Calculated properties

r²SCAN+rVV10 predicts that Ba2Ag2Te3 in C2/m has an enthalpy of formation of -1.23 eV per atom.
r²SCAN predicts that Zr5O2N4 in C2/m (nonmagnetic calculation) has a density of 6.46 g/cm³, a cohesive energy of 7.07 eV per atom and a D(EF) of 0.32 per eV per atom.
r²SCAN predicts that the (110) facet of LaPdSn2 intermetallic in Cmcm has a r2SCAN-calculated energy of nondissociative adsorption of H2 of -0.15 eV.
r²SCAN gives the (10-10) facet of AlZr3N2 (aluminum zirconium nitride) in P6_3/mmc a r2SCAN-calculated energy of nondissociative adsorption of H2 of -0.28 eV.
r²SCAN gives Sc4V23PtGe24 (scandium vanadium platinum germanide) in C2 an incompressibility of 139 GPa.
r²SCAN+rVV10 predicts that CuAlTeS in Cc has a density of 4.68 g/cm³, a ΔE vs. competing phases of 43 meV per atom and a cohesive energy of 4.01 eV per atom.
r²SCAN gives Sr2Ge (strontium germanide) in Fm-3m an incompressibility of 30 GPa.
PBEsol predicts that Hf6Rh7Al16 intermetallic in Fm-3m has a total magnetic moment per atom of 0.00 Bohr magnetons per atom.
r²SCAN predicts that LaPr3Co8P8 (lanthanum praseodymium cobalt phosphide) in P4/mmm has an incompressibility of 114 GPa.
r²SCAN gives the (10-17) facet of Y4TiN4 (yttrium titanium nitride) in R-3m a surface energy γ of 0.99 J/m2.
r²SCAN gives the (114) facet of La3Cu4Sn4 intermetallic in Immm (remark: perhaps lowered by a distortion) a surface energy γ of 0.94 J/m2.
In the lab, Au4Al (P213) shows a volume of 16.59 Å³/atom (diffraction). r²SCAN gives Au4Al in P213 (no spin) an atomic volume of 17.0 Å^3/atom.
r²SCANh gives LaNiB3O7 in Cmme a theoretical energy gap of 4.55 eV.
a calculation of effective masses (r²SCAN on HSE06's structure, without spin-orbit coupling) predicts that alpha-La2S3 has a splitting between the top two valence bands at the VBM of 0.02 eV.
When AgGaSeS (alloy, I-42d) is measured, the band gap is 2.33 eV (nanostructure, UV-vis absorption edge extrapolation). HSE06 predicts that AgGaSeS in Cc has a theoretical minimum vertical gap between the valence and conduction bands of 1.78 eV, a bandgap calculated with spin–orbit coupling (SOC) of 1.75 eV, a density of 5.13 g/cm³ and a ΔE vs. competing phases of 4 meV per atom.
r²SCAN predicts that La2Rh3Cu intermetallic in R-3m has a density of 9.80 g/cm³, a ΔE vs. competing phases of 11 meV per atom, a cohesive energy of 5.31 eV per atom and a D(EF) of 0.53 per eV per atom.